We ran MEAM (force field) on Cu1 Ni3 (space group I4/mmm, No. 139) (uniaxially strained by -1.5% along [110]) and found that its average volume per atom is 11 Å3/atom.
We ran MACE-MPA-0 (machine-learned potential) on Al4 Cu1 Rh1 (space group P4/mmm, No. 123) (P = 12 GPa) and found that its average volume per atom is 15 Å3/atom.
When CuO (cupric oxide) (space group P4₂/mmc, No. 131) is calculated with DFT (PBEsol), the average volume per atom is 11 Å3/atom. In experiments on CuO (C2/c), the volume is 10.13 Å³/atom (diffraction).
We ran PET-OMat-S (machine-learned potential) on In2 N4 Ti1 Zn1 (space group P6̄m2, No. 187) and found that its average volume per atom is 14 Å3/atom.
When wurtzite aluminum arsenide (space group P6₃mc, No. 186) is calculated with GFN1-xTB (tight binding), the average volume per atom is 22 Å3/atom. When AlAs (F-43m) is measured, the volume is 22.67 Å³/atom (diffraction).
We ran PET-MAD-S 1.6 (machine-learned potential) on In4 S1 Se1 Te2 (space group I4̄m2, No. 119) ((001) biaxial strain, ε = +1.5%) and found that its average volume per atom is 28 Å3/atom.
When Al1 Bi2 In1 (space group P4̄m2, No. 115) ((001) biaxial strain, ε = +0.8%) is calculated with rSCAN, the average volume per atom is 36 Å3/atom.
We ran DFT-LDA on Ge1 Ir4 Si3 (space group R3, No. 146) and found that its average volume per atom is 13 Å3/atom.
We ran rSCAN on face-centered cubic rhodium and found that its average volume per atom is 14 Å3/atom. Experimentally, it has a volume of 13.75 Å³/atom (diffraction).
We ran DFT (PBEsol) on Al1 Co8 Ta3 (space group C2/m, No. 12) (P = 4.5 GPa) and found that its average volume per atom is 12 Å3/atom.
We ran MACE-MPA-0 (machine-learned potential) on Ba2 O6 Ru1 Ta1 (space group Fm3̄m, No. 225) and found that its average volume per atom is 14 Å3/atom.
We ran MACE-MPA-0 (machine-learned potential) on O7 Sc3 Ta1 (space group C222₁, No. 20) and found that its average volume per atom is 12 Å3/atom.
We ran DFT (PBEsol) on Bi1 Sb1 Se4 Sn1 (space group R3m, No. 160) (uniaxially strained by +1% along [0001]) and found that its average volume per atom is 26 Å3/atom.
When rock-salt TlCl (space group Fm-3m) is calculated with DFT (PBEsol), the average volume per atom is 32 Å3/atom. In experiments on TlCl (Pm-3m), the volume is 29.68 Å³/atom (diffraction).
When C1 N1 Nb1 Ta1 (space group P3m1, No. 156) (uniaxially strained by +1.5% along [0001]) is calculated with DFT (PBEsol), the average volume per atom is 13 Å3/atom.
When Li1 Na1 Nb1 O6 Ta1 (space group R3, No. 146) ((112̄0) biaxial strain, ε = +1.5%) is calculated with revPBE, the average volume per atom is 12 Å3/atom.